Calculated properties

Within PBE0, Ba4CaTe5 (space group I4/mmm) (+0.8% biaxial strain in the (110) plane) is found to have a calculated smallest direct gap of 2.951 eV, an energy relative to the unstrained cell of 1.303 meV/atom and a mean in-plane stress, positive in tension of 0.613 GPa. r-BN (under 1.5 GPa pressure) was studied in DD-r2SCANH, where its calculated smallest direct gap equals 7.194 eV. Measurements on BN (hexagonal (h-BN), P63/mmc) find a smallest direct gap of 6.45 eV (film, doped, 300 K, photocurrent excitation spectroscopy). ScGeTe₃ (space group No. 162) was studied in HSE06+D3(BJ), where its calculated smallest direct gap equals 1.280 eV, its hole mass (harmonic mean over directions) equals 0.277 m_e, its shear modulus (Hill average) equals 22.83 GPa, its Young's modulus (Hill average) equals 55.99 GPa, its elastic constant C11 equals 87.52 GPa and its elastic constant C12 equals 19.86 GPa. Na2Bi2O2SSe (space group P4mm) was studied in HISS+SOC, where its calculated smallest direct gap equals 2.157 eV. RbPtO₆I (space group No. 149) ((112̄0) biaxial strain, ε = +0.8%) was studied in N12-SX, where its calculated smallest direct gap equals 3.933 eV. InGa3As4 (space group I-42m) (at 6 GPa) was studied in DFT-HSE06, where its calculated smallest direct gap equals 1.502 eV. Experiment gives In0.25Ga0.75As (alloy, F-43m) a band gap of 1.18 eV (film, strained on GaAs, optical measurement). Within mBEEF, Ca₄PNBr₂ (space group No. 10) is found to have a calculated smallest direct gap of 2.049 eV. Mg₃BeS₂Se₂ (space group No. 160) was studied in evGW0@r2SCAN, where its calculated smallest direct gap equals 4.443 eV. Within DFT-PBEsol, AlTaO₄ (space group No. 216) is found to have a calculated smallest direct gap of 5.052 eV. Within WC, BeO (space group P42/mnm) (at 2.5 GPa) is found to have a calculated smallest direct gap of 7.054 eV. Experiment gives BeO (P63mc) at ambient pressure a band gap of 10.6 eV. Within DFT-HSE06, K₂PbSb₂ (space group No. 72) is found to have a calculated smallest direct gap of 0.767 eV. FrLaO₂ (space group No. 194) was studied in DFT-HSE06, where its calculated smallest direct gap equals 4.132 eV, its shear modulus (Hill average) equals 29.73 GPa, its Young's modulus (Hill average) equals 78.07 GPa, its elastic constant C11 equals 153.5 GPa, its elastic constant C12 equals 57.58 GPa and its elastic constant C13 equals 29.00 GPa. Within MN15-L, CaMgSe₂ (space group No. 123) ((100) biaxial strain, ε = -0.5%) is found to have a calculated smallest direct gap of 2.644 eV. Within DD-PBE0, MgZn₂S₃ (space group No. 186) is found to have a calculated smallest direct gap of 3.955 eV. B₂NP (space group No. 122) (uniaxial strain ∥ [100]: +2%) was studied in DFT-HSE06, where its calculated smallest direct gap equals 3.156 eV. M'-YTaO₄ ((010) biaxial strain, ε = -0.5%) was studied in DFT-HSE06, where its calculated smallest direct gap equals 6.143 eV. Experiment gives unstrained YTaO4 (C2/c) a band gap of 5.0 eV (transmittance).